First-principles data

K4TeO4 in P-1, triclinic by DFT (r2SCAN) => V/N 20.1 Å^3/atom
DyUN2 in R-3m, neutral N vacancy, N-rich by DFT (r2SCAN) => E_form 4.64 eV
Sr4Nb5O15(111) in C2/m, monoclinic by BEEF-vdW, on RPBE's structures => CO adsorption energy (BEEF-vdW) -1.04 eV
Sb16Se21S3 in P-1, triclinic by mBJ => calculated difference between the lowest direct gap and the fundamental band gap in mBJ 0.09 eV
BeCdGe2P4 in I-4 by G0W0 with spin-orbit coupling => calculated bandgap 1.77 eV
Sr2ZnUO6 in P21/c by DFT (r2SCAN) => calculated bandgap 1.98 eV
MgMnF5 in P-1, triclinic by hybrid DFT (HSE06) => calculated smallest direct band-gap energy Eg,dir 3.99 eV
GeSiS4 in P2_1/c, monoclinic by DFT (r2SCAN) => V/N 27.8 Å^3/atom
La3AuO(120) in Pnma, orthorhombic by DFT (r2SCAN) => γ_surf 0.87 J/m²
Ca10AlTi8NbSi10O50 in P-1 by r2SCAN+U => V/N 11.5 Å^3/atom
FePd7 in I4/mmm, tetragonal by DFT (r2SCAN) => largest atom-resolved magnetic moment 3.59 μB, saturation magnetic polarisation Js 0.57 T, abs((N_↑ − N_↓)/(N_↑ + N_↓)) at EF 59 %, ferromagnetic stabilization energy relative to the lowest competing magnetic order 46 meV per magnetic atom
L21 MgNi2Sb by DFT (PBEsol) => shear modulus 47 GPa, elastic modulus 125 GPa
Ca2SnO4 (calcium orthostannate) in Pbam, orthorhombic by r2SCAN+rVV10 => DOS effective mass of electrons mde 0.39 m₀, valence-band DOS effective mass 8.06 m₀, smallest splitting between the lowest and next conduction bands near the conduction band minimum 1.34 eV, lightest principal electron mass 0.33 m₀, electron effective mass in the heaviest direction 0.46 m₀, magnitude of the exchange splitting of the conduction band edge 0.00 eV
TaNbW in Fmm2, (010) surface by DFT (PBEsol) => workfunction 4.80 eV
half-Heusler ScPdBi(100) in F-43m, cubic by r2SCAN+rVV10 => workfunction 3.69 eV
Si-wadeite (potassium tetrasilicate) by hybrid DFT (HSE06) => calculated smallest direct band-gap energy Eg,dir 6.95 eV, crystal density 3.05 g/cc, decomposition energy (negative if stable) 24 meV per atom [experiment: K2Si4O9 (phase not stated): density 2.335 g/cm³]
Ba3Ca2Au3 in Cmcm, neutral Au vacancy, Au-rich by DFT (r2SCAN) => E_form 1.87 eV
Tl2Cu2Hf3Se8 in C2/m, monoclinic by DFT (r2SCAN) => V/N 24.8 Å^3/atom
Fe3Pt7 in C2/m, (11-1) surface by DFT (r2SCAN) (remark: on (11−1), S next to Fe and Pt, H to Pt) => r2SCAN dissociative adsorption energy of H2S (adjacent fragments) -1.51 eV
Ca2MnAlO5(010) in Ima2, orthorhombic by DFT (r2SCAN) => γ_surf 1.38 J/m²
MgZrCl6 in P-31c, trigonal by r2SCAN+rVV10 => magnetic moment 0.00 μB per atom
half-Heusler ScPtSb by hybrid DFT (HSE06) => calculated bandgap 0.94 eV
BiInTe3 in P2_1/m, monoclinic, H interstitial (H_{i}) by the study of a defect (r2SCAN+rVV10, against HSE06's band edges) => defect formation energy for a midgap Fermi level, minimized over the allowed atomic chemical potentials 1.15 eV
Ga2Te5 in I4/m by hybrid DFT (HSE06) => calculated smallest direct band-gap energy Eg,dir 1.70 eV [experiment: Ga2Te5 (I4/m): smallest direct gap 1.36 eV (film, optical absorption corrected for scattering)]
Y4N3 in R-3m, rhombohedral, treated as non-magnetic by r2SCAN+D4 => crystal density 5.46 g/cc, total DOS at the Fermi energy 0.414 per eV per atom
La2NiP in P2_1/m, monoclinic by DFT (r2SCAN) => calculated bandgap 0.00 eV
AlI3Cl6 in C2/c, monoclinic by DFT (r2SCAN) => formation enthalpy -0.85 eV atom⁻¹
SrMg2(PO4)2 in P2_1/c, monoclinic by hybrid DFT (HSE06) => calculated smallest direct band-gap energy Eg,dir 6.59 eV, bandgap calculated with spin–orbit coupling (SOC) 6.56 eV, crystal density 2.98 g/cc, decomposition energy (negative if stable) -2 meV per atom
Ni5Si in Cmmm, orthorhombic by DFT (r2SCAN) => V/N 10.4 Å^3/atom
Pu2Sn in P6_3/mmc, hexagonal by DFT (r2SCAN) => magnetic moment 4.00 μB per atom
cubic scandium dodecaboride(331) by DFT (PBEsol) => γ_surf 2.81 J/m²
CaSnF6 in R-3, (01-12) surface by r2SCAN+rVV10 => electron affinity χ from a semilocal functional 4.01 eV, ionization energy (IE) calculated with a semilocal XC functional 10.59 eV